Simulation summary

At the PBEsol level, Pd (+0.75% isotropic strain within the (001) plane) shows an average volume per atom of 14.6 Å³ per atom. Measurements on unstrained Pd (Fm-3m) find a volume of 14.71 Å³/atom (diffraction).

At the SevenNet-0 (machine-learned potential) level, VZrTiN3 (I4mm) shows an average volume per atom of 10.4 Å³ per atom.

According to PBEsol, ScInN$_{2}$ (R$\bar{3}$m) has an average volume per atom of 11.8 Å³ per atom.

According to PET-OMAD-S (machine-learned potential), gamma TiAl (ε_[110] = -2.4%, uniaxial) has an average volume per atom of 15.7 Å³ per atom.